cubic Lu2O3: theory against experiment

Volume
- lab: 14.04 Å³/atom (diffraction)
- calculated, DFT (PBEsol): 13.72 Å³/atom
- calculated, DFT (PBE): 14.24 Å³/atom
- calculated, HSEsol: 13.68 Å³/atom
- calculated, PBEsol, at 300 K with vibrations, on the crystal relaxed again in that: 13.84 Å³/atom
- calculated, LAK: 14.38 Å³/atom
- calculated, r2SCAN meta-GGA: 13.89 Å³/atom
- calculated, SCAN: 13.84 Å³/atom
- calculated, AM05: 13.9 Å³/atom
- calculated, PW91: 14.28 Å³/atom
- calculated, PBE0: 14.03 Å³/atom
- calculated, optB86b-vdW: 13.99 Å³/atom
- calculated, DFT-LDA: 13.3 Å³/atom
- calculated, HSE06 hybrid DFT: 14.03 Å³/atom
- calculated, PBE+D3: 13.99 Å³/atom

Poisson's ratio
- lab: 0.287 (polycrystal, 95.7% dense, 293 K, sonic resonance)
- calculated, r2SCAN meta-GGA: 0.3
- calculated, PBE0: 0.297
- calculated, DFT-LDA: 0.31
- calculated, DFT (PBEsol): 0.305
- calculated, HSEsol: 0.302
- calculated, revPBE: 0.292
- calculated, SCAN: 0.306
- calculated, HSE06 hybrid DFT: 0.296
- calculated, revPBE+D3: 0.303
- calculated, DFT (PBE): 0.297
- calculated, r²SCAN+D4: 0.303
- calculated, HSE06+D3: 0.303
- calculated, r²SCAN0: 0.299
- calculated, vdW-DF-cx: 0.312

Formation energy
- lab: -1878 kJ/mol, or -3.892 eV/atom (formation enthalpy, 298 K)
- lab: -449.8 kcal/mol, or -3.901 eV/atom (formation enthalpy, 298 K)
- calculated, BLYP: -3.694 eV/atom
- calculated, PBE0: -3.694 eV/atom
- calculated, BEEF-vdW: -3.568 eV/atom
- calculated, rev-vdW-DF2: -3.711 eV/atom
- calculated, SevenNet-l3i5 (machine-learned potential): -3.704 eV/atom
- calculated, revPBE: -3.364 eV/atom
- calculated, DFT (PBEsol): -3.613 eV/atom
- calculated, DFT (PBE): -3.538 eV/atom
- calculated, SCAN: -3.844 eV/atom
- calculated, HSE06 hybrid DFT: -3.677 eV/atom
- calculated, MS2: -3.583 eV/atom
- calculated, DFT-LDA: -3.898 eV/atom
- calculated, r2SCAN meta-GGA: -3.86 eV/atom
- calculated, HSE06+D3: -3.763 eV/atom